Calculated properties

| Crystal | Space group | Case | Method | Remark | Result | expt. |
|---|---|---|---|---|---|---|
| ordered CsPbBr1.5I1.5 | Cmmm | ε_biax = -0.75% in the (010) plane | DFT (PBEsol) | - | calculated smallest direct gap 1.214 eV | CsPbBr1.5I1.5 (alloy, Pnma): band gap 2.17 eV (film, 295 K, optical absorption) |
| AlCl3 | C2/m | +1% uniaxial strain along [010], other dimensions held | PBE+D3(BJ) | - | mean distance to the nearest neighbour 2.330 Å; shortest distance from Cl to its first shell of neighbours 2.328 Å; longest distance from Cl to its first shell of neighbours 2.336 Å | - |
| Hf2 O8 Ti1 V1 | Cm | -2.25% [001] uniaxial strain, lateral dimensions fixed | r2SCAN meta-GGA | - | mean distance to the nearest neighbour 1.880 Å; shortest distance from O to its first shell of neighbours 1.665 Å; longest distance from O to its first shell of neighbours 2.508 Å | - |
| ordered Hf0.25Zr0.5Ti0.25Se2 | P-4m2 | - | DFT (PBE) | without LO-TO splitting | highest zone-center phonon frequency 230 cm⁻¹ | - |
| C3 Hf2 Ti1 | I4/mmm | - | DFT (PBE) | - | density 10.30 g/cm³; mean distance to the nearest neighbour 2.228 Å; lattice constant a 3.229 Å; lattice constant c 13.63 Å; mean distance from the Ti site to its 6 nearest neighbours 2.262 Å | - |
| ordered In0.75Ga0.25P0.25Sb0.75 | Pmm2 | under uniaxial strain of +3.6% in the [001] direction | DFT (PBE) | - | volume 32.6 Å³ per atom | - |
| Mo4SSe7 | Pm | - | PBE+D3(BJ) | - | lattice constant a 5.645 Å; lattice constant b 3.261 Å; lattice constant c 12.67 Å; density 6.896 g/cm³; mean distance to the nearest neighbour 2.494 Å; β of the conventional cell 90.01 ° | - |
| Bi2 In1 Sb1 Te6 | R3m | - | PBE+D3(BJ) | doubtful | density of states within about 0.2 eV of the Fermi level 0.060 states/eV per atom | - |